Computed values

MgZnSnO<sub>4</sub> (Imma, No. 74) / GGA-PBE / volume: 12 Å³/atom
BN (P-6m2, No. 187), 2D form, thickness 1 layer / r²SCAN / mean electron effective mass: 0.94 m_e
Ba2ZrTiO6 (Fm-3m) / LDA / bulk modulus: 185 GPa
BaSrSnTiO6 (Pmm2) / GGA-PBE / static dielectric constant: 40
Ag (R-3m), (0001) surface, 7.1 Å film / PET-OMat-S (machine-learned potential) / surface energy: 0.7 J/m2; vs experiment: Ag (Fm-3m): mean surface energy 1.14 J/m²
HInO2 (Pmn21), (100) surface, 4.9 Å film / LDA (remark: doubtful) / shortest distance between two atoms: 1.089 Å
CuInHfO<sub>4</sub> (Imma, No. 74) / MACE-MPA-0 (machine-learned potential) (remark: doubtful: the cells may differ in a second way, such as a distortion that only some of them made, so their differences needn't come from the stated change) / bulk modulus: 127 GPa
RhAl<sub>2</sub> (Fm-3m, No. 225) / GGA-PBEsol / density of states within about 0.4 eV of the Fermi level: 0.419 states/eV per atom
TiWRuCu (P4mm, No. 99) / GGA-PBEsol / volume: 14 Å³/atom
(11-20) CdHgSeTe surface (R3m, No. 160), slab thickness = 8.9 Å / GGA-PBEsol / surface energy: 0.2 J/m2
Li<sub>4</sub>CuCoO<sub>4</sub> (P2/m, No. 10), neutral cobalt on the copper site, calculated in a cell of 40 atoms / GGA-PBE (remark: doubtful) / net spin moment of the cell: 8.001 μB
(11-20) wurtzite ZnTe surface (P6<sub>3</sub>mc, No. 186), slab thickness = 8.6 Å / BLYP (remark: doubtful: it includes the strain energy of another functional's geometry) / surface energy: 0.1 J/m2; vs experiment: ZnTe (F-43m): surface energy 0.56 J/m² ((110) face, fracture energy, fracture experiments)
(11-20) delafossite PdCoO<sub>2</sub> surface, slab thickness = 7.2 Å / PBEsol+U / work function: 4.9 eV; vs experiment: PdCoO2 (R-3m): work function 7.8 eV (single crystal, (0001) face, scanning tunnelling microscopy)
Na5Cl3Br2 (C2/m), (100) surface, 9.1 Å film / MACE-MPA-0+D3(BJ) (machine-learned potential) / surface energy: 0.4 J/m2
Pb, (0001)-cut slab, ~15 Å thick, outermost Pb replaced by Ge / PW91 / work function: 4.4 eV
AlIn<sub>5</sub>WO<sub>12</sub> (P1, No. 1) / GGA-PBEsol / mean electron effective mass: 0.27 m_e
InAlN2 (Pmc21), (010) surface, 5.8 Å film / GGA-PBE / calculated smallest direct gap: 1.563 eV; vs experiment: Al0.5In0.5N (alloy, wurtzite, P63mc): optical gap 2.56 eV (film, sputtered on sapphire, degenerate n-type 10^20-10^21 cm-3, Burstein-Moss shifted)
NbMn (Cmmm, No. 65) / GGA-PBEsol / volume: 14 Å³/atom
(001) ordered NiGe<sub>0.5</sub>Si<sub>0.5</sub> surface (P2<sub>1</sub>/m, No. 11), slab thickness = 5.7 Å / GGA-PBEsol / work function: 4.4 eV
ordered Hf<sub>0.5</sub>Zr<sub>0.5</sub>N (P4/mmm, No. 123) / GGA-PBE / density of states within about 0.4 eV of the Fermi level: 0.312 states/eV per atom
(100) YSc<sub>2</sub>InN<sub>4</sub> surface (I4/mmm, No. 139), slab thickness = 4.6 Å / RPBE / ionization energy: 3.1 eV
Ga2AsN (Cm) / HSE06@PBE / calculated smallest direct gap: 1.204 eV
Ir2AgCu2Al5 (Cm), neutral Al vacancy (next to 2 Ag, 2 Al, 3 Cu and 3 Ir), 30-atom cell, from the pure elements / GGA-PBE / formation energy: 2.1 eV
Ga3BNP3 (Amm2) / r2SCAN+D3(BJ) / volume: 16 Å³/atom